First-principles data

In$_{4}$SSe$_{5}$ (C2/m) by HSE (remark: doubtful) => computed lowest direct band-gap energy E$_{dir}$ 0.554 eV
tetragonal yttrium oxide chloride by HSE => computed lowest direct band-gap energy E$_{dir}$ 6.404 eV
Mg$_{2}$Cd$_{3}$ZnS$_{6}$ (P2/m), [001] axis strained uniaxially by -3% by WC (remark: doubtful: the gap is so narrow that the bands may be crossed or inverted) => computed lowest direct band-gap energy E$_{dir}$ 0.831 eV
RbHg$_{2}$ScTe$_{4}$ (I222), [010]–[100] shear strain: +2.25% by HLE16 => computed lowest direct band-gap energy E$_{dir}$ 1.681 eV
rock-salt BaS (Fm-3m), +0.8% biaxial strain in the (111) plane by r2SCAN0 => computed lowest direct band-gap energy E$_{dir}$ 4.107 eV [experimental value: unstrained BaS (NaCl structure, Fm-3m): smallest direct gap = 3.94 eV (2 K, at X)]
Al$_{2}$SeSCl$_{2}$ (Pm), [010] axis strained uniaxially by +1.2% by HSE06+D3 => computed lowest direct band-gap energy E$_{dir}$ 4.644 eV, median of the optical transition energies 8.861 eV, E$_{strain}$ 0.857 meV per atom, uniaxial stress (+ tensile, − compressive) 0.891 GPa
orthorhombic BeAg2GeTe4 (Ama2) by r2SCANh => computed lowest direct band-gap energy E$_{dir}$ 0.633 eV
C$_{4}$H$_{5}$N$_{3}$Se (P-1), at 1.5 gigapascals by HISS => computed lowest direct band-gap energy E$_{dir}$ 4.928 eV
CsAgCdTe$_{2}$ (I-4m2) by evGW0@r2SCAN => computed lowest direct band-gap energy E$_{dir}$ 2.125 eV, median of the optical transition energies 5.552 eV
In$_{2}$AlPAs$_{2}$ (Pm) by CAM-B3LYP => computed lowest direct band-gap energy E$_{dir}$ 3.661 eV, median of the optical transition energies 7.256 eV
Cu$_{2}$GeSSe$_{2}$ (Cmc2$_{1}$), [100]–[010] shear strain: +2.25% by AM05 => computed lowest direct band-gap energy E$_{dir}$ 0.237 eV
CS$_{14}$ (R-3m) by HSE06+D3(BJ) => computed lowest direct band-gap energy E$_{dir}$ 3.514 eV
WAlO$_{4}$ (C2/m), +3% biaxial strain parallel to (100), zero out-of-plane strain by GLLB-SC => computed lowest direct band-gap energy E$_{dir}$ 1.940 eV
SnPtS$_{4}$ (P-3m1) by HSE06+D3 => computed lowest direct band-gap energy E$_{dir}$ 2.056 eV
HgMgS2 (R3m) by HSE06@PBE => computed lowest direct band-gap energy E$_{dir}$ 1.694 eV
SnPt$_{3}$S$_{8}$ (C2/m), +2.4% isotropic strain within the (100) plane by rev-vdW-DF2 => computed lowest direct band-gap energy E$_{dir}$ 0.743 eV
Bi$_{3}$TeS$_{2}$ (P-3m1) by mTASK (remark: doubtful: the gap is so narrow that the bands may be crossed or inverted) => computed lowest direct band-gap energy E$_{dir}$ 0.025 eV
Hf$_{2}$ZrGeO$_{8}$ (Cmmm) by GW (G0W0 from r2SCAN) => computed lowest direct band-gap energy E$_{dir}$ 4.326 eV
YGaO3 (Pm-3m), on the lattice of LaGaO3 by DD-RSH-CAM => computed lowest direct band-gap energy E$_{dir}$ 5.764 eV
MgTiN$_{2}$ (Pnma) by r²SCAN => computed lowest direct band-gap energy E$_{dir}$ 0.940 eV
C$_{5}$H$_{8}$Se$_{3}$ (C2/c) by optB88-vdW => computed lowest direct band-gap energy E$_{dir}$ 1.787 eV
Ca$_{4}$N$_{2}$HCl (R-3m) by HSE => computed lowest direct band-gap energy E$_{dir}$ 3.227 eV
C12H10Cl2HgN2O4 (P-1), -4.5% biaxial strain in the (001) plane, other dimensions held by HSE06+D3 => computed lowest direct band-gap energy E$_{dir}$ 3.549 eV, direction-averaged hole mass m$_{h}$ (harmonic mean) 2.487 mₑ
W$_{3}$MoO$_{12}$ (I4mm), uniaxially strained by +2.4% along [100], zero transverse strain by HSE => computed lowest direct band-gap energy E$_{dir}$ 1.420 eV, median of the optical transition energies 6.283 eV, E$_{strain}$ 12.88 meV per atom, uniaxial stress (+ tensile, − compressive) 12.44 GPa
Y$_{2}$GaAlN$_{4}$ (C2/m) by r²SCAN => computed lowest direct band-gap energy E$_{dir}$ 2.138 eV
Pb$_{2}$Sn$_{6}$Se$_{7}$S (Cm) by r2SCAN+rVV10 => computed lowest direct band-gap energy E$_{dir}$ 0.815 eV
Hf3ZrO8 (P-42m) by evGW@r2SCAN => computed lowest direct band-gap energy E$_{dir}$ 6.838 eV
germanium(IV) sulfide (GeS$_{2}$) (P4$_{2}$/nmc), at 1 gigapascals by HSE06+D3 => computed lowest direct band-gap energy E$_{dir}$ 2.620 eV, direction-averaged hole mass m$_{h}$ (harmonic mean) 1.091 mₑ
gold trichloride (AuCl$_{3}$) (P2$_{1}$/c), +2.25% isotropic strain within the (001) plane by GW (G0W0 from r2SCAN) => computed lowest direct band-gap energy E$_{dir}$ 3.340 eV, median of the optical transition energies 8.050 eV
BiGaTeO$_{6}$ (P312) by DD-r2SCANH => computed lowest direct band-gap energy E$_{dir}$ 4.507 eV [experimental value: band gap = 3.49 eV (298 K, UV-vis diffuse reflectance)]
In$_{2}$Al$_{4}$As$_{5}$Sb (P3m1), at 4 gigapascals by HSE => computed lowest direct band-gap energy E$_{dir}$ 1.442 eV
CsLaS$_{2}$ (R-3m), -0.8% isotropic strain within the (11-20) plane by r²SCAN => computed lowest direct band-gap energy E$_{dir}$ 2.980 eV